First-principles data

Formula, Space group, System, expt., Theory, "Theoretical direct gap E_g,dir [eV]"
ordered Mg0.5Zn0.5O, P3m1, "(11-20) facet, slab thickness = 9.9 Å", "Mg0.5Zn0.5O (alloy, P63mc): band gap 4.5 eV (film)", LDA, 1.982